First-principles data

[DFT-LDA] dysprosium gallium garnet (Dy3Ga5O12): volume = 11 Å³ per atom; vs measured: volume = 11.65 Å³/atom (300 K, diffraction)
[HSEsol] cubic YbIn3 in Pm-3m: volume = 24 Å³ per atom; vs measured: volume = 24.60 Å³/atom (diffraction)